Crystal  Space group  Case  lab value  Functional  Result
InGaN₂  R-3m, #166  -  In0.5Ga0.5N (alloy, wurtzite, P63mc): band gap 1.75 eV (film, 295 K, optical absorption)  evGW0@r2SCAN  theoretical direct gap Eg,dir 1.499 eV
HfZrPdS₆  P1, #1  -2% biaxial strain parallel to (010)  -  rev-vdW-DF2  theoretical direct gap Eg,dir 0.578 eV
SbGaF₆  R-3, #148  -  -  B1WC  theoretical direct gap Eg,dir 5.403 eV
Y₂InGaAl₃As₇  Cm, #8  -  -  PBEsol  theoretical direct gap Eg,dir 1.104 eV
Cu2InGaO4  P-6m2  -  -  DD-r2SCANH  theoretical direct gap Eg,dir 3.387 eV
CdPb3Zn2O6  Cmm2  -  -  GW (G₀W₀@r2SCAN)  theoretical direct gap Eg,dir 2.189 eV
CdPb₄S₅  I4/mmm, #139  uniaxial strain ∥ [100]: +1%  -  HSE06  theoretical direct gap Eg,dir 1.334 eV; strain-induced change in total energy 0.447 meV/atom; uniaxial tensile stress (negative in compression) 0.619 GPa
Ba₂GeSe₄  P2₁/m, #11  +3% biaxial strain parallel to (100)  -  GLLB-SC  theoretical direct gap Eg,dir 2.962 eV
SnGeO4  Cmmm  -  -  HSE06@PBE  theoretical direct gap Eg,dir 2.856 eV
Ca8BiPTe4Br2  C222  -  -  r2SCAN  theoretical direct gap Eg,dir 1.022 eV
C₇H₇BrN₂S  P-1, #2  at 2 GPa  -  HSE06+D3  theoretical direct gap Eg,dir 4.371 eV; directional harmonic mean hole mass ⟨1/mh*⟩⁻¹ 2.130 m₀
Cu₂CdSiSe₃Te  Cm, #8  at 0.5 GPa  -  LDA  theoretical direct gap Eg,dir 0.250 eV
CuNb₁₃O₃₃  C2/m, #12  -  -  rSCAN  theoretical direct gap Eg,dir 1.396 eV
WTi₂S₂Se₄  P3m1, #156  constrained to the WMo₂S₂Se₄ lattice  -  HSE06+D3(BJ)  theoretical direct gap Eg,dir 0.808 eV
KIn₂GaI₄  P2/m, #10  -  -  r2SCAN  theoretical direct gap Eg,dir 1.930 eV
Ga3B2As4Sb  Cm  -  -  evGW@r2SCAN  theoretical direct gap Eg,dir 1.393 eV
AgAlSe2O8  C2/m  -  -  HSE06  theoretical direct gap Eg,dir 3.985 eV
MgPb₂SSe₂  Cmc2₁, #36  -  -  PBEsol  theoretical direct gap Eg,dir 1.005 eV
ZrSnPtSe6  P3m1  +1% biaxial strain in the (0001) plane  -  HSE06+D3  theoretical direct gap Eg,dir 1.375 eV; strain-induced change in total energy 2.700 meV/atom; mean in-plane normal stress in the tension-positive convention 1.488 GPa
Li3YAs2  P-3m1  on the lattice of Li3AcAs2  -  r2SCAN  theoretical direct gap Eg,dir 1.617 eV
AlGeTaO₆  P4₂nm, #102  -  -  LDA  theoretical direct gap Eg,dir 1.929 eV
C₄H₁₂Ag₂N₄O₈Pt  P2₁/c, #14  -  -  DD-RSH-CAM  theoretical direct gap Eg,dir 5.447 eV
BTe₃O₃F₁₅  P6₃/m, #176  -  -  evGW0@r2SCAN  theoretical direct gap Eg,dir 9.680 eV
Mg₂LaBiO₆  R3, #146  -  -  HSEsol  theoretical direct gap Eg,dir 3.480 eV
C₆Al₂Cl₁₀N₂S₄  P-1, #2  at 0.5 GPa  -  DD-r2SCANH  theoretical direct gap Eg,dir 2.434 eV
InAlB₂N₄  P3m1, #156  -  -  GW (G₀W₀@r2SCAN)  theoretical direct gap Eg,dir 2.110 eV; median optical transition energy 9.841 eV
Ba₂SiOSe₃  P2₁/m, #11  -  -  HSE12  theoretical direct gap Eg,dir 3.729 eV
TlAgCdS₂  P2/c, #13  -  -  r2SCAN  theoretical direct gap Eg,dir 2.186 eV
C20H10N2  P-1  -  -  r2SCAN+D3(BJ)  theoretical direct gap Eg,dir 1.001 eV
Ir8Te5S7  P1  +1.2% biaxial strain in the (001) plane  -  PBE0-1/3  theoretical direct gap Eg,dir 1.674 eV; median optical transition energy 4.471 eV
Ag₆AsPS₈  Pm, #6  -  -  MS0  theoretical direct gap Eg,dir 1.124 eV
KrF₃  P2₁/c, #14  -  -  HSE06+D3  theoretical direct gap Eg,dir 4.769 eV